First-principles data

compound; space group; system; method; remark; volume [Å³ per atom]; experiment
Pt2Ni6GeSi7; Pm; at 10 GPa; PET-OMAD-S (machine-learned potential); -; 12.1; -
Bi; P4/nmm; at 2 GPa; SCAN; doubtful; 32.9; Bi (R-3m) at ambient pressure: volume 35.38 Å³/atom (diffraction)
ThOs2Ge2; I4/mmm; -; r2SCAN+rVV10; -; 18.3; -
In2AlPSb2; No. 8; -; optB88-vdW; -; 30.7; -